Simulation summary

formula & symmetry & system & method & remark & result & lab value \\
\hline
AgBiAsI & P3m1 & (11-20) surface, 4.3 Å film & PBE & - & electron affinity 3.72 eV & - \\
Co2PtAl & I4/mmm & (100) surface, 7.3 Å film & PBEsol & - & net magnetic moment 0.72 μB/atom & - \\
(001)-oriented PtCo$_2$Si$_6$ surface & #71 & 11.5 Å film & PBE & - & mean distance to the nearest neighbour 2.313 Å; distance between the film's outermost nuclei 9.638 Å; shortest distance between two atoms 2.256 Å & - \\
(100)-oriented In$_2$BAs$_3$ surface & #44 & 7.8 Å film & PW91 & - & electron affinity 4.05 eV & - \\
Zr$_3$SnS$_8$ & #164 & 2D slab, 3 layers & optB86b-vdW & doubtful & work function 6.60 eV & - \\
ordered SnS$_{1.5}$Se$_{0.5}$ & #46 & Te atom occupying a Se lattice site ($\mathrm{Te_{Se}}$), 1 in 4 & HSE06 & - & theoretical widest gap near the Fermi level 1.099 eV; theoretical gap between filled and empty levels 1.099 eV & - \\
IrCu$_5$ & #12 & - & PBEsol & - & formation energy 0.07 eV/atom & - \\
TiHfCN & R3m & O substituting for N, 25% O & r²SCAN & - & density of states within about 0.4 eV of the Fermi level 0.303 states/eV per atom & - \\
BiSbTe$_3$ & #166 & - & PBE+D3(BJ) & - & lattice constant a 4.328 Å; lattice constant c 60.13 Å & - \\
Ta$_2$AgCu$_3$ & #156 & neutral Ag antisite on the Ta site ($\mathrm{Ag_{Ta}}$) (next to 6 Cu and 6 Ta), 24-atom cell, from the pure elements & MACE-MPA-0 (machine-learned potential) & - & formation energy 0.28 eV & - \\
1T-platinum diselenide & - & 2D slab, 4 layers & PBE+D3(BJ) & - & work function 4.75 eV & - \\
LiNO3 & R-3c & - & HSE06@PBE & - & theoretical widest gap near the Fermi level 5.308 eV; theoretical gap between filled and empty levels 5.308 eV & - \\
W3Ge2Si4 & C2/m & (010) surface, 6.8 Å film & LDA & - & work function 4.59 eV & - \\
tetragonal strontium titanate & - & neutral Sr vacancy ($\mathrm{V_{Sr}}$), 40-atom cell & PBE & - & theoretical widest gap near the Fermi level 2.027 eV; theoretical gap between filled and empty levels 0.000 eV & undoped SrTiO3 (perovskite, I4/mcm): band gap = 3.26 eV (single crystal, 3 K, optical absorption) \\
(110)-oriented D03 Fe$_3$Ni surface & - & 7.9 Å film & PBEsol & - & net magnetic moment 2.18 μB/atom & - \\
Sn$_2$Pb$_3$Si$_3$ & #156 & - & PBE & - & density of states within about 0.4 eV of the Fermi level 0.151 states/eV per atom & - \\
ordered Sc$_{0.8}$Al$_{0.2}$N & #166 & C atom occupying a N lattice site ($\mathrm{C_{N}}$) (site 3 of 3), 1 in 20 & PBEsol & - & lattice constant a 3.111 Å; lattice constant c 38.06 Å; mean distance from the doped site to its 6 nearest neighbours 2.240 Å; change in volume per atom 0.575 % & - \\
(11$\bar{2}$0)-oriented InAlSbBi surface & #160 & 4.6 Å film & SCAN & - & theoretical smallest direct gap 1.344 eV & - \\
strontium fluoride & #139 & La atom occupying a Sr lattice site ($\mathrm{La_{Sr}}$), under -2.25% of biaxial strain in the (001) plane, 1 in 8 & PBEsol & - & lattice constant a 3.987 Å; lattice constant c 5.933 Å; mean distance from the doped site to its 8 nearest neighbours 2.457 Å; change in volume per atom 1.416 % & - \\
(100)-oriented ordered In$_{0.8}$Ga$_{0.2}$P$_{0.4}$As$_{0.6}$ surface & #44 & 8.5 Å film & PBE+D3 & - & ionization energy 5.01 eV & - \\
In$_2$GaAsSb$_2$ & #31 & Se atom occupying an As lattice site ($\mathrm{Se_{As}}$), 1 in 4 & PBEsol & - & theoretical gap between filled and empty levels 0.000 eV & - \\
(100)-oriented PtNiGe$_2$ surface & #31 & 5.5 Å film & PBE & - & mean distance to the nearest neighbour 2.395 Å; distance between the film's outermost nuclei 3.598 Å; shortest distance between two atoms 2.327 Å & - \\
CdZn2S3 & I-4m2 & (100) surface, 3.9 Å film & RPBE & doubtful: it includes the strain energy of another functional's geometry & surface energy 0.29 J/m2 & - \\
γ-TiAl & P4/mmm & - & PBEsol & - & lattice constant a 2.795 Å; lattice constant c 4.037 Å & TiAl (tetragonal P4/mmm): a = 2.826, c = 4.074 Å (phase in multiphase Dy-doped Ti-Al alloy, XRD Rietveld refinement) \\
ordered Zr$_{0.5}$Ti$_{0.5}$O$_2$ & #47 & - & SevenNet-l3i5 (machine-learned potential) & - & volume 12.1 Å³/atom & - \\
Ga2AlPAs2 & I-4m2 & neutral Ga vacancy, under +2% of biaxial strain in the (001) plane (on the ordered crystal's own axes), 30-atom cell, from the pure elements & PET-OMat-S (machine-learned potential) & - & formation energy 3.80 eV & - \\
(110)-oriented cubic aluminum nitride surface & #216 & 6.2 Å film & r²SCAN & - & surface energy 2.49 J/m2 & - \\
lead selenide & #63 & - & GLLB-SC & - & theoretical band gap 1.58 eV & PbSe (phase not stated): band gap = 0.27 eV (300 K, direct, at L point) \\
SiGe & Imm2 & (010) surface, 12.9 Å film, hydrogen-capped & RPBE & - & electron affinity 3.79 eV & - \\
HfTa$_2$C$_3$ & #12 & Zr atom occupying a Ta lattice site ($\mathrm{Zr_{Ta}}$), 1 in 10 & r²SCAN & - & lattice constant a 5.546 Å; lattice constant b 9.609 Å; lattice constant c 3.203 Å; mean distance from the doped site to its 6 nearest neighbours 2.305 Å; change in volume per atom 1.053 % & - \\
ordered In$_{0.6}$Ga$_{0.2}$Al$_{0.2}$P & #160 & Sb atom occupying a Ga lattice site ($\mathrm{Sb_{Ga}}$), 1 in 4 & PBE & doubtful: it includes the strain energy of another functional's geometry & substitution energy 2.11 eV & - \\
ordered Ta$_{0.75}$Nb$_{0.25}$C & #65 & neutral Nb vacancy ($\mathrm{V_{Nb}}$), 32-atom cell & PBE & - & mean outward shift of the defect site's first shell of neighbours 0.021 Å; largest shift of a host atom 0.078 Å & - \\